ZrN (I4/mmm), V substituting for Zr, under +3% of biaxial strain in the (001) plane, 1 in 16
functional: PBE
lattice constant a: 3.348 Å
lattice constant c: 4.514 Å
mean distance from the doped site to its 6 nearest neighbours: 2.302 Å
change in volume per atom: -0.604 %

InGa3TeS3 (P3m1)
functional: PBE+D3(BJ)
lattice constant a: 3.789 Å
lattice constant c: 16.02 Å
density: 4.568 g/cm³
mean distance to the nearest neighbour: 2.480 Å
mean distance from Te to its 3 nearest neighbours: 2.604 Å

VMoO2 (P-3m1)
functional: PBE
remark: doubtful
lattice constant a: 2.736 Å
lattice constant c: 5.968 Å

S1 Se1 W1 (P-6m2), Bi(S) (site 2 of 2), 1 out of 12
functional: PBE+D3(BJ)
lattice constant a: 3.224 Å
lattice constant c: 25.36 Å
mean distance from the doped site to its 3 nearest neighbours: 2.885 Å
change in volume per atom: 2.255 %

ordered Sn0.25Si0.75 (P-3m1), Ge(Si) (next to 4 Si), 1 out of 24
functional: PBEsol
lattice constant a: 4.022 Å
lattice constant c: 13.33 Å
mean distance from the doped site to its 4 nearest neighbours: 2.451 Å
change in volume per atom: 0.430 %

Co2 Ni1 Si6 (P-3m1)
functional: PBE
lattice constant a: 3.791 Å
lattice constant c: 9.349 Å
density: 4.925 g/cm³
mean distance to the nearest neighbour: 2.304 Å
shortest distance between two atoms: 2.285 Å

CuAu-ordered Ga0.5Al0.5As
functional: PBE
lattice constant a: 4.061 Å
lattice constant c: 5.736 Å
density: 4.328 g/cm³
mean distance to the nearest neighbour: 2.483 Å
mean distance from As to its 4 nearest neighbours: 2.486 Å

Au1 Cs2 Cu1 O2 (C2/m)
functional: PBEsol
lattice constant a: 10.61 Å
lattice constant b: 5.823 Å
lattice constant c: 5.333 Å
density: 5.635 g/cm³
mean distance to the nearest neighbour: 2.239 Å
β of the conventional cell: 93.32 °

ordered HgS0.375Se0.375Te0.25 (P3m1), As(Se) (site 3 of 3), 1 out of 9
functional: LDA
lattice constant a: 4.266 Å
lattice constant c: 28.23 Å
mean distance from the doped site to its 4 nearest neighbours: 2.517 Å
change in volume per atom: -0.208 %

Mo1 N2 Ta1 (Pmm2), O(N) (next to 2 Mo and 4 Ta), O doping level: 25%
functional: r2SCAN
lattice constant a: 2.916 Å
lattice constant b: 2.886 Å
lattice constant c: 5.077 Å
mean distance from the doped site to its 6 nearest neighbours: 2.270 Å
change in volume per atom: 1.938 %

Al1 Ga2 Lu1 O6 (R3), Zn(Al), 1 out of 4
functional: PBEsol
lattice constant a: 5.117 Å
lattice constant c: 13.66 Å
mean distance from the doped site to its 6 nearest neighbours: 2.055 Å
change in volume per atom: 1.581 %

F1 H4 P1 (P63mc), Se(F), 1 out of 6
functional: PBEsol
remark: doubtful
lattice constant a: 5.906 Å
lattice constant c: 9.459 Å

Sn2Ge2SSe3 (Pm)
functional: r2SCAN+rVV10
lattice constant a: 4.572 Å
lattice constant b: 3.913 Å
lattice constant c: 11.16 Å
β of the conventional cell: 90.00 °

ordered Ba0.5Sr0.5TiO3 (R3m)
functional: PBE
lattice constant a: 5.653 Å
lattice constant c: 13.93 Å

InGa2P2As (P3m1), N substituting for P (next to 4 Ga), 1 in 8
functional: PBEsol
lattice constant a: 3.947 Å
lattice constant c: 9.684 Å
mean distance from the doped site to its 4 nearest neighbours: 2.091 Å
change in volume per atom: -3.954 %

WVS4, sheet
functional: PBEsol
lattice constant a: 3.143 Å
lattice constant b: 5.456 Å
mean distance to the nearest neighbour: 2.348 Å
height between the outermost atoms: 3.043 Å
mean distance from S to its 3 nearest neighbours: 2.363 Å

N5 Nb1 Ti4 (Immm)
functional: PBEsol
lattice constant a: 2.991 Å
lattice constant b: 4.247 Å
lattice constant c: 15.04 Å
density: 6.159 g/cm³
mean distance to the nearest neighbour: 2.103 Å
shortest distance between two atoms: 2.089 Å

xenotime YPO4 (I41/amd)
functional: r2SCAN
lattice constant a: 6.891 Å
lattice constant c: 6.029 Å
lab value: a = 6.885, c = 5.982 Å

tetragonal BaCu2S2
functional: r2SCAN
lattice constant a: 3.888 Å
lattice constant c: 12.64 Å
lab value: a = 3.91 Å

Mg6CrZnO8 (P4/mmm), P substituting for O (next to 4 Mg and 2 Zn), 1 in 16
functional: PBEsol
lattice constant a: 4.292 Å
lattice constant c: 8.775 Å
mean distance from the doped site to its 6 nearest neighbours: 2.288 Å
change in volume per atom: 5.824 %

ordered CaHf0.75Zr0.25S3 (Pm)
functional: PBEsol
lattice constant a: 8.207 Å
lattice constant b: 3.679 Å
lattice constant c: 13.78 Å

MoO3-II (P21/m), Nb substituting for Mo, 1 in 8
functional: rev-vdW-DF2
lattice constant a: 3.863 Å
lattice constant b: 3.732 Å
lattice constant c: 7.297 Å
mean distance from the doped site to its 4 nearest neighbours: 1.924 Å
change in volume per atom: 0.299 %

2H-WS2 (P63/mmc), Nb(W), 1 out of 8
functional: r2SCAN+D3(BJ)
lattice constant a: 3.196 Å
lattice constant c: 12.23 Å
mean distance from the doped site to its 6 nearest neighbours: 2.436 Å
change in volume per atom: 0.368 %

ordered Hf2.5Zr0.5N4 (I-4)
functional: PBEsol
remark: doubtful
lattice constant a: 7.521 Å
lattice constant c: 7.549 Å

Mo1 P2 Ti1 (Imm2), As(P) (next to 4 Mo and 2 Ti), 1 out of 18
functional: r2SCAN
lattice constant a: 3.209 Å
lattice constant b: 3.312 Å
lattice constant c: 11.17 Å
mean distance from the doped site to its 6 nearest neighbours: 2.544 Å
change in volume per atom: 0.650 %

Mo1 N1 (P63/mmc)
functional: PBEsol
lattice constant a: 2.829 Å
lattice constant c: 11.30 Å

Al2 Ir1 Pt1 (P4/mmm)
functional: PBE
lattice constant a: 2.898 Å
lattice constant c: 6.805 Å
density: 12.82 g/cm³
mean distance to the nearest neighbour: 2.639 Å
shortest distance between two atoms: 2.614 Å

Bi1 Sb1 Te3, 2D form
functional: PBEsol
lattice constant a: 4.287 Å
lattice constant b: 7.440 Å
height between the outermost atoms: 7.471 Å

BaTiO3 (Pmm2), C substituting for O (site 1 of 3), under +1.5% of biaxial strain in the (100) plane, 5.56% C
functional: PBEsol
lattice constant a: 3.977 Å
lattice constant b: 4.019 Å
lattice constant c: 4.097 Å
mean distance from the doped site to its 2 nearest neighbours: 2.091 Å
change in volume per atom: 1.452 %

FeGa3 (P42/mnm)
functional: PBEsol
lattice constant a: 6.202 Å
lattice constant c: 6.480 Å
density: 7.061 g/cm³
mean distance to the nearest neighbour: 2.357 Å
shortest distance between two atoms: 2.344 Å
lab value: a = 6.265, c = 6.557 Å (powder X-ray diffraction with Si internal standard)

S1 Sc1 (Immm)
functional: PBEsol
lattice constant a: 3.641 Å
lattice constant b: 3.644 Å
lattice constant c: 5.155 Å
density: 3.740 g/cm³
mean distance to the nearest neighbour: 2.576 Å
mean distance from Sc to its 6 nearest neighbours: 2.576 Å
lab value: S1 Sc1 (Fm-3m): density = 3.66 g/cm³ (x-ray)

Sn1 Te4 Zr1 (P-3m1), Bi(Te) (next to 3 Zr), Bi doping level: 6.25%
functional: PBE+D3(BJ)
lattice constant a: 4.001 Å
lattice constant c: 12.85 Å
mean distance from the doped site to its 3 nearest neighbours: 3.079 Å
change in volume per atom: -0.701 %